First-principles data

hcp Li [P63/mmc], +3.6% biaxial strain in the (11-20) plane by MEAM (force field) → energy relative to the unstrained cell 3.964 meV/atom, mean in-plane stress, positive in tension 0.833 GPa
cubic Ag₃Ni [Pm3̄m, #221] by SevenNet-0 (machine-learned potential) → bulk modulus 90 GPa
cubic ScPb2TaO6 [Fm-3m] by PBE → electron effective mass 0.28 electron masses
monoclinic MgZnO₂ [Cm, #8], uniaxially strained by +1.5% along [100] by PBE0@PBE → calculated smallest direct gap 4.302 eV; vs measured: MgZnO2 (alloy, P63mc): band gap 4.5 eV (film)
trigonal TaMoS₃Se [P3m1, #156] by rev-vdW-DF2 (remark: doubtful: it includes the strain energy of another functional's geometry) → formation energy -1.0 eV per atom
BaPbZr2O6 [P4/mmm] by HSE06@PBE → calculated smallest direct gap 4.964 eV
double perovskite Sr₂InTaO₆ by LDA (remark: doubtful: it includes the strain energy of another functional's geometry) → formation energy -3.1 eV per atom
Cr [Im-3m] by PBE → bulk modulus 260 GPa; vs measured: bulk modulus 160.2 GPa
rhombohedral Ca₂SrP₂O₈ [R3̄m, #166], uniaxially strained by +2.4% along [0001] by vdW-DF-cx → electron effective mass 1.59 electron masses
indium phosphide (InP) by PBEsol → Poisson's ratio (Hill average) 0.291, Vickers hardness (empirical estimate) 4.887 GPa, longitudinal speed of sound in a polycrystal 4.801 km/s, transverse speed of sound in a polycrystal 2.605 km/s, elastic Debye temperature 294.5 K; vs measured: Poisson's ratio 0.292 (isotropic average of measured elastic constants), Vickers hardness 4.35 GPa (sphalerite, 50 g load), longitudinal speed of sound 5.16 km/s, transverse speed of sound 3.08 km/s, Debye temperature 321 K (zincblende, 300 K)
hexagonal CdIn₂HfO₆ [P6̄m2, #187] by vdW-DF2 → density of states within about 0.2 eV of the Fermi level 0.105 states/eV per atom
rhombohedral CSi₃ [R3m, #160] by PBEsol → density 2.825 g/cm³, mean distance to the nearest neighbour 2.012 Å, lattice constant a 3.295 Å, lattice constant c 18.06 Å, mean distance from the C site to its 4 nearest neighbours 1.962 Å
Ga₂Sb₂S₃Te₂Se, sheet by PBE (remark: doubtful) → electron affinity 4.0 eV
rhombohedral In₃AlN₄ [R3m, #160], (0001) biaxial strain, ε = +1.6% by PBE → volume 15 Å³ per atom
rhombohedral GaB₂N₃ [R32, #155] by rVV10 (remark: doubtful) → hole mass (harmonic mean over directions) 0.879 m_e
GaAlP2 [Pmc21], +1.12% shear strain between [010] and [001] by PBE+SOC → hole mass (harmonic mean over directions) 0.383 m_e
cubic KCdF3 [Pm-3m] by r2SCAN → calculated band gap 3.8 eV
cubic Sn₃Si₅ [P4̄3m, #215] by GFN1-xTB (tight binding) (remark: without LO-TO splitting) → highest zone-center phonon 437 cm⁻¹
α-Sn [Fd-3m], +1% biaxial strain in the (001) plane by MACE-MPA-0 (machine-learned potential) → energy relative to the unstrained cell 0.905 meV/atom, mean in-plane stress, positive in tension 0.400 GPa
monoclinic Hf₈C₃N₃ [C2/m, #12], C2/m configuration, 67% heteroatomic pairs by PBEsol → density of states within about 0.4 eV of the Fermi level 0.442 states/eV per atom, energy relative to the C2/m order with 33% unlike pairs -11.62 meV/atom
tetragonal magnesium (Mg) [I4/mmm, #139] by r2SCAN → density of states within about 0.2 eV of the Fermi level 0.389 states/eV per atom, elastic constant C11 34.38 GPa, elastic constant C12 42.71 GPa, elastic constant C13 36.46 GPa, elastic constant C33 52.64 GPa, elastic constant C44 35.07 GPa
rutile hafnium oxide, uniaxially strained by +3% along [110] by HSE06@PBE → calculated band gap 5.7 eV; vs measured: unstrained HfO2 (amorphous): band gap 5.7 eV (electron energy loss spectroscopy)
orthorhombic TiNbO₄ [Cmmm, #65] by PBE → density of states within about 0.2 eV of the Fermi level 0.614 states/eV per atom
tetragonal Sr₃ZrRhO₇ [I4mm, #107] by r2SCAN → magnetic moment 0.1 μB per atom